Task: estimate the DFT (LDA) result for Sr4CuAu [P4/mmm].
Answer: near-Fermi-level density of states (DOS, window half-width ≈ 0.2 eV) 1.028 states/eV per atom

Q: What does DFT-PBEsol give for OSc6 [P-31m] (-4.5% uniaxial strain along [0001], other dimensions held)?
A: The near-Fermi-level density of states (DOS, window half-width ≈ 0.2 eV) is 1.339 states/eV per atom, the E_strain is 17.82 meV per atom and the stress along the uniaxial loading direction (positive for tension) is -6.590 GPa.

Q: What does DFT-r2SCAN give for Ta4W [R-3m]?
A: The near-Fermi-level density of states (DOS, window half-width ≈ 0.2 eV) is 0.991 states/eV per atom.

Q: What does DFT-HSE06 give for AgAl2Ni [R3m]?
A: The near-Fermi-level density of states (DOS, window half-width ≈ 0.2 eV) is 0.276 states/eV per atom and the mean Fermi velocity ⟨vF⟩ is 7.799 10⁵ m/s.

Task: estimate the WC result for L12 Cu3Pt (+3% uniaxial strain along [110]).
Answer: near-Fermi-level density of states (DOS, window half-width ≈ 0.2 eV) 0.465 states/eV per atom and mean Fermi velocity ⟨vF⟩ 5.709 10⁵ m/s

Task: estimate the vdW-DF2 result for L12 Fe3Ga (-1% biaxial strain in the (001) plane).
Answer: near-Fermi-level density of states (DOS, window half-width ≈ 0.2 eV) 0.557 states/eV per atom, mean Fermi velocity ⟨vF⟩ 2.630 10⁵ m/s, spin polarisation of the electronic states near the Fermi level -33.22 %, maximum atom-resolved spin moment 2.376 μB, E_strain 0.790 meV per atom and mean in-plane stress (negative in compression) -1.054 GPa
When unstrained Fe3Ga (Fm-3m) is measured, the ordered moment is 2.5 μB (for Fe).

Q: What does PBEsol+SOC give for CeMgSn [I4/mmm]?
A: The near-Fermi-level density of states (DOS, window half-width ≈ 0.2 eV) is 2.930 states/eV per atom, the maximum atom-resolved spin moment is 0.681 μB and the largest absolute orbital contribution to an atom's magnetic moment is 0.590 μB.
In experiments on CeMgSn (Pnma), the ordered moment is 1.45 μB (for Ce, 2 K, neutron powder diffraction).

Task: estimate the DFT-PBEsol result for Sb3Sc4Se [Pm-3m] (on the lattice of Sc4As3Se).
Answer: near-Fermi-level density of states (DOS, window half-width ≈ 0.2 eV) 0.255 states/eV per atom

Q: What does PBEsol+SOC give for CoFe2Pd3 [P2/m]?
A: The near-Fermi-level density of states (DOS, window half-width ≈ 0.2 eV) is 0.959 states/eV per atom, the maximum atom-resolved spin moment is 2.989 μB and the largest absolute orbital contribution to an atom's magnetic moment is 0.113 μB.

Task: estimate the optB86b-vdW result for AlGa3N3P [P3m1].
Answer: near-Fermi-level density of states (DOS, window half-width ≈ 0.2 eV) 0.060 states/eV per atom

Task: estimate the rVV10 result for HfSnS2Se2 [Cm] (-3% uniaxial strain along [001]).
Answer: near-Fermi-level density of states (DOS, window half-width ≈ 0.2 eV) 0.234 states/eV per atom, E_strain 4.845 meV per atom and stress along the uniaxial loading direction (positive for tension) -2.082 GPa

Q: What does OFR2 give for D022 Ni3Ta [I4/mmm]?
A: The near-Fermi-level density of states (DOS, window half-width ≈ 0.2 eV) is 0.375 states/eV per atom and the mean Fermi velocity ⟨vF⟩ is 4.372 10⁵ m/s.

Q: What does mBEEF give for B3N4Sb [P-4m2]?
A: The near-Fermi-level density of states (DOS, window half-width ≈ 0.2 eV) is 0.155 states/eV per atom.

Task: estimate the DFT-r2SCAN result for Ti2InO [P63/mmc].
Answer: near-Fermi-level density of states (DOS, window half-width ≈ 0.2 eV) 0.694 states/eV per atom

Task: estimate the DFT-r2SCAN result for WTlOBr4 [C2/m] (+0.8% biaxial strain in the (100) plane).
Answer: near-Fermi-level density of states (DOS, window half-width ≈ 0.2 eV) 0.867 states/eV per atom

Task: estimate the DFT-r2SCAN result for AuNb7 [P4/mmm] (at 8 GPa).
Answer: near-Fermi-level density of states (DOS, window half-width ≈ 0.2 eV) 0.822 states/eV per atom

Task: estimate the DFT-PBEsol result for Hf5Pd [P4/mmm].
Answer: near-Fermi-level density of states (DOS, window half-width ≈ 0.2 eV) 1.039 states/eV per atom, shear modulus (VRH average) 48.29 GPa, polycrystalline Young's modulus (Hill) 128.1 GPa, C11 201.2 GPa, C12 62.64 GPa and C13 110.2 GPa

Q: What does r²SCAN-L give for C2GePTa4 [P-6m2]?
A: The near-Fermi-level density of states (DOS, window half-width ≈ 0.2 eV) is 0.259 states/eV per atom.

Task: estimate the DFT-r2SCAN result for PdPt5 [P4/mmm].
Answer: near-Fermi-level density of states (DOS, window half-width ≈ 0.2 eV) 1.719 states/eV per atom, direction-averaged Drude plasma frequency 7.634 eV, basal-plane Drude plasma energy ħω_p 7.832 eV, free-carrier plasma energy in the c direction 7.223 eV, product of resistivity and electron mean free path, averaged over directions 4.349 10⁻¹⁶ Ω m² and ab-plane ρ × λ 4.045 10⁻¹⁶ Ω m²

Task: estimate the WC result for Ir2MgMo [P4/mmm].
Answer: near-Fermi-level density of states (DOS, window half-width ≈ 0.2 eV) 0.596 states/eV per atom and mean Fermi velocity ⟨vF⟩ 5.684 10⁵ m/s

Q: What does optB88-vdW give for CuMoNbTi [F-43m] (-1% biaxial strain in the (001) plane)?
A: The near-Fermi-level density of states (DOS, window half-width ≈ 0.2 eV) is 0.982 states/eV per atom, the mean Fermi velocity ⟨vF⟩ is 3.381 10⁵ m/s, the E_strain is 1.401 meV per atom and the mean in-plane stress (negative in compression) is -1.425 GPa.

Task: estimate the PBEsol+SOC result for GdIr2Ga2 [I4/mmm] (-2% uniaxial strain along [001]).
Answer: near-Fermi-level density of states (DOS, window half-width ≈ 0.2 eV) 0.530 states/eV per atom, maximum atom-resolved spin moment 6.764 μB and largest absolute orbital contribution to an atom's magnetic moment 0.038 μB

Task: estimate the HSE03 result for BaSe2Te [P4mm] (remark: doubtful: the k-mesh, or the interpolation on it, may be too coarse).
Answer: near-Fermi-level density of states (DOS, window half-width ≈ 0.2 eV) 0.180 states/eV per atom

Q: What does DFT-PBEsol give for B2FeMn3 [Fmm2]?
A: The near-Fermi-level density of states (DOS, window half-width ≈ 0.2 eV) is 1.023 states/eV per atom, the shear modulus (VRH average) is 162.7 GPa, the polycrystalline Young's modulus (Hill) is 422.1 GPa, the ν_VRH is 0.297, the aggregate compressional wave velocity VP is 8.421 km s⁻¹ and the transverse acoustic velocity vT in polycrystalline form is 4.524 km s⁻¹.